CaAu2Al (R-3m) by HSE06 (remark: doubtful: it includes the strain energy of another functional's geometry) -> ΔEf -0.6 eV/atom
GeNb2O8Sr (C2/m) by PBEsol+U (remark: doubtful) -> electron effective mass 1.84 mₑ
BiLa2O2 (I4/mmm), +0.8% biaxial strain in the (001) plane by SevenNet-l3i5 (machine-learned potential) -> lowest zone-center optical phonon frequency (negative if imaginary) 51.45 cm-1
BePb4SSe4 (R3m) by PBEsol -> electron effective mass 0.57 mₑ
In2GaAl3Se3S3 (P31m) by HSE06+D3 -> calculated band gap 2.2 eV
NbZnPt2 (P4/mmm) by LDA (VWN) -> electronic density of states near the Fermi level (within about 0.2 eV) 0.822 states/eV per atom, average Fermi velocity 3.212 10⁵ m/s
AgAl2Ru2Ti (Cmmm) by r²SCAN -> ρ(300 K) 20 micro-ohm cm
CsScSeTe (R3m) by HSE06 -> calculated min. direct gap 2.254 eV
PdSr2 (I4/mcm) by r²SCAN -> average volume per atom 34 Å^3/atom
Zr6PdIn (Pm-3) by PET-MAD-S 1.6 (machine-learned potential) -> longitudinal wave speed cL in a polycrystal 4.606 km s⁻¹, isotropic aggregate VS 2.425 km s⁻¹, θD from elastic constants 290.3 K
CoCu4Sn (F-43m) by PBEsol (remark: not the ground state) -> elastic constant C44 55.14 GPa, Poisson's ratio (Hill) 0.359, longitudinal wave speed cL in a polycrystal 4.690 km s⁻¹, isotropic aggregate VS 2.201 km s⁻¹, θD from elastic constants 314.6 K
CSi (C2/m) by HSE06 -> average volume per atom 11 Å^3/atom; vs experiment: CSi (24-layer polytype, R3m): volume = 10.37 Å³/atom (diffraction)
AlAs6Ga2In3 (P3m1) by HSE06 -> calculated min. direct gap 0.740 eV
As2Ga3InP2 (R3m), +3.38% shear strain between [0001] and [1-100] by r²SCAN (remark: without LO-TO splitting) -> highest phonon wavenumber at q = 0 (without LO–TO splitting) 365 cm-1
Ta2WCN2 (Amm2) by HISS+SOC -> calculated band gap 0.0 eV
CuInSrZn2 (Imm2) by HSE06 -> electronic density of states near the Fermi level (within about 0.2 eV) 0.458 states/eV per atom
Al2As3In4NSb2 (Pm) by r²SCAN -> ΔEf -0.2 eV/atom
K2PtSe2 (Immm) by r²SCAN (remark: without LO-TO splitting) -> highest phonon wavenumber at q = 0 (without LO–TO splitting) 215 cm-1
1T-MnSe2 by LDA -> total magnetic moment per atom 0.9 μB per atom; vs experiment: MnSe2 (P-3m1): saturation moment per atom = 1.3 μB (monolayer, film, approximate, MBE-grown on GaSe-seeded GaAs)
VWN (Imma) by PET-MAD-S 1.6 (machine-learned potential) -> Hill shear modulus 101.8 GPa, polycrystalline Young's modulus (Hill) 271.4 GPa, Poisson's ratio (Hill) 0.333, longitudinal wave speed cL in a polycrystal 5.758 km s⁻¹, isotropic aggregate VS 2.883 km s⁻¹, θD from elastic constants 429.8 K
C3Ca3Se (P-6m2), +1% biaxial strain in the (0001) plane by DD-RSH-CAM -> calculated min. direct gap 2.998 eV
Nb3Rh (Pm-3n), +1% uniaxial strain along [110] by LDA -> electronic density of states near the Fermi level (within about 0.2 eV) 0.805 states/eV per atom
In4GaPAs4 (Imm2) by PET-OMat-S (machine-learned potential) (remark: without LO-TO splitting) -> highest phonon wavenumber at q = 0 (without LO–TO splitting) 298 cm-1
AlBa2O6Ta (P4/mmm) by r²SCAN -> ΔEf -3.3 eV/atom
Mg3SSe2 (Immm), -2% biaxial strain in the (001) plane by PBEsol -> average volume per atom 19 Å^3/atom
LiMgTeI (R3m) by PBEsol (remark: without LO-TO splitting) -> highest phonon wavenumber at q = 0 (without LO–TO splitting) 327 cm-1
CaRh4Sn4Sr (Cmmm), -1.5% uniaxial strain along [001] by TM -> calculated band gap 0.0 eV
Cd2Hg3S3Se2 (Imm2), -1.2% biaxial strain in the (001) plane by HSE12s -> calculated min. direct gap 0.805 eV, strain-induced change in total energy 1.225 meV/atom, average in-plane stress (tensile positive) -0.606 GPa
AsBaP (P21/m) by PBEsol -> average volume per atom 26 Å^3/atom
Ag2TeY2 (P-6m2) by r²SCAN -> lowest zone-center optical phonon frequency (negative if imaginary) 48.16 cm-1
BaIn2AgZn (I4mm) by PBEsol -> lowest zone-center optical phonon frequency (negative if imaginary) 72.38 cm-1
Al2O6W (P-31m), at 10 GPa by HSE06+BSE -> binding energy Eb of the lowest-energy direct exciton 0.989 eV, lowest bright exciton energy 3.610 eV, refractive index at 589 nm including excitonic effects 2.306